Calculated properties

| crystal | symmetry | method | remark | result | experiment |
|---|---|---|---|---|---|
| AsNaSe2 | Pbca | RPBE | - | formation enthalpy -0.52 eV/atom | - |
| Nowotny–Juza LiPZn | - | BLYP | - | length of lattice vector a 5.852 Å | a = 5.76 Å (filled zincblende) |
| BFe14Y2 | P42/mnm | LDA | - | length of lattice vector a 8.248 Å; c 11.453 Å | a = 8.758, c = 12.005 Å (diffraction) |
| CuCrO2 | R-3m | vdW-DF3-opt2 | without LO-TO splitting | highest Γ-point phonon frequency 672 cm-1 | highest zone-centre phonon = 703 cm⁻¹ (3-layer polytype, powder, Raman) |
| B1 CTi | - | r²SCAN-L | - | formation enthalpy -0.95 eV/atom | formation enthalpy = -43.9 kcal/mol (B1, 298 K) |
| Mg4Nb2O9 | P-3c1 | HSE | - | length of lattice vector a 5.152 Å; c 13.994 Å | a = 5.161, c = 14.028 Å (diffraction) |
| zinc-blende AlAs | F-43m | r²SCAN | - | length of lattice vector a 5.676 Å | a = 5.661 Å (zincblende, 298 K) |
| cubic spinel CdCr2O4 | - | BEEF-vdW | - | formation enthalpy -1.79 eV/atom | - |